First-principles data

[r2SCAN+U] Ba2Eu2Cu2Ti2O11 [P4/mmm]: volume = 12.6 Å³/atom; vs experiment: volume 12.52 Å³/atom (diffraction)
[r²SCAN] NbMnSi (niobium manganese silicide) [P4/nmm]: volume = 14.2 Å³/atom; vs experiment: NbMnSi (P-62m): volume 14.07 Å³/atom (diffraction)
[r²SCAN] CaAg2Au9 intermetallic [R-3m]: volume = 19.8 Å³/atom
[r2SCAN+U] NaCeMgCl6 (sodium cerium magnesium chloride) [P-31c]: volume = 27.0 Å³/atom
[r²SCAN] Hf3AlB4 (hafnium aluminum boride) [Pmmm]: volume = 11.9 Å³/atom
[r2SCAN+U] CuNi2Fe3(PO4)6 [R3]: volume = 11.8 Å³/atom
[r²SCAN] MgAu8Al2 intermetallic [P-1]: volume = 17.4 Å³/atom
[r2SCAN+U] Ca3TbTi4O12 (calcium terbium titanium oxide) [Pm]: volume = 11.3 Å³/atom
[r2SCAN+U+rVV10] CsBiFeCl6 (cesium bismuth iron chloride) [C2]: volume = 33.7 Å³/atom
[r2SCAN+rVV10] C12H16FNO4 [P-1]: volume = 8.4 Å³/atom
[r2SCAN+U] K3UGe2O8 [P-3m1]: volume = 16.1 Å³/atom
[r²SCAN] ZrMoFe intermetallic [Amm2]: volume = 16.6 Å³/atom